WZ indium monophosphide / LDA / stiffness matrix element C44: 27.99 GPa / isotropic Poisson ratio (VRH): 0.297 / hardness (Vickers, empirical estimate): 5.125 GPa / longitudinal wave velocity of the polycrystalline aggregate: 4.883 km s⁻¹ / polycrystalline transverse sound velocity: 2.625 km s⁻¹ / θD from elastic constants: 300.1 K; vs lab value: InP (F-43m): microindentation hardness = 4.1 GPa, longitudinal speed of sound = 5.16 km/s, Debye temperature = 420 K; InP (zincblende, F-43m): Poisson's ratio = 0.369 (300 K, stress and strain within {111} plane; derived from measured elastic constants, ultrasonic wave velocity), transverse speed of sound = 3.1 km/s (300 K)
CaPdAlSi in R3m, #160 / PET-OMat-S (machine-learned potential) / stiffness matrix element C44: 26.49 GPa / max. Γ phonon freq. (computed cell): 336.6 cm-1 / isotropic Poisson ratio (VRH): 0.289 / longitudinal wave velocity of the polycrystalline aggregate: 5.266 km s⁻¹ / polycrystalline transverse sound velocity: 2.869 km s⁻¹ / θD from elastic constants: 347.0 K
IrNi4 in I4/m / SevenNet-l3i5 (machine-learned potential) / stiffness matrix element C44: 129.4 GPa / isotropic Poisson ratio (VRH): 0.350 / longitudinal wave velocity of the polycrystalline aggregate: 5.765 km s⁻¹ / polycrystalline transverse sound velocity: 2.768 km s⁻¹ / θD from elastic constants: 410.1 K
Ta₂WTi in P4/mmm, #123 / PET-OMat-S (machine-learned potential) / stiffness matrix element C44: 32.52 GPa / max. Γ phonon freq. (computed cell): 224.0 cm-1 / isotropic Poisson ratio (VRH): 0.393 / longitudinal wave velocity of the polycrystalline aggregate: 3.975 km s⁻¹ / polycrystalline transverse sound velocity: 1.672 km s⁻¹ / θD from elastic constants: 217.3 K
A-type yttrium sesquioxide in P3̄m1, #164 / PBEsol / stiffness matrix element C44: 87.55 GPa / isotropic Poisson ratio (VRH): 0.347 / longitudinal wave velocity of the polycrystalline aggregate: 6.234 km s⁻¹ / polycrystalline transverse sound velocity: 3.014 km s⁻¹ / θD from elastic constants: 426.2 K; vs lab value: Y2O3 (Ia-3): Poisson's ratio = 0.3, longitudinal speed of sound = 6.88 km/s (at room temperature, by a pulse-echo method, on a polycrystal), transverse speed of sound = 3.712 km/s (polycrystal, 99.7% dense, ultrasonic); Y2O3 (cubic, Ia-3): Debye temperature = 465 K (single crystal)
Co₂Cu in I4/mmm, #139 / SevenNet-0 (machine-learned potential) (remark: doubtful: it relaxed to a cell whose proportions differ from the given one's by over 8%) / stiffness matrix element C44: 79.16 GPa / max. Γ phonon freq. (computed cell): 309.8 cm-1 / isotropic Poisson ratio (VRH): 0.387 / longitudinal wave velocity of the polycrystalline aggregate: 5.890 km s⁻¹ / polycrystalline transverse sound velocity: 2.529 km s⁻¹ / θD from elastic constants: 380.5 K
ZnCrN₂ in P6₃mc, #186 / PET-OMat-S (machine-learned potential) / stiffness matrix element C44: 76.62 GPa / max. Γ phonon freq. (computed cell): 810.9 cm-1 / isotropic Poisson ratio (VRH): 0.280 / longitudinal wave velocity of the polycrystalline aggregate: 8.031 km s⁻¹ / polycrystalline transverse sound velocity: 4.437 km s⁻¹ / θD from elastic constants: 700.0 K
ordered W₀.₅Mo₀.₅Rh in P4/mmm, #123 / PET-OMat-S (machine-learned potential) / stiffness matrix element C44: 176.7 GPa / isotropic Poisson ratio (VRH): 0.278 / longitudinal wave velocity of the polycrystalline aggregate: 5.809 km s⁻¹ / polycrystalline transverse sound velocity: 3.222 km s⁻¹ / θD from elastic constants: 434.8 K